DFT results

Calculations on GaInSeTe (P4mm, No. 99) with MACE-MPA-0 (machine-learned potential) yield a formation enthalpy of -0.08 eV per atom. Calculations on antimony triselenide (C2/m, No. 12) with r2SCAN+D3(BJ) yield a calculated bandgap energy of 0.37 eV. Experiment gives Sb2Se3 (orthorhombic, (Sb2Se3)n ribbons along c, Pnma) a band gap of 1.29 eV (single crystal, 300 K, optical absorption).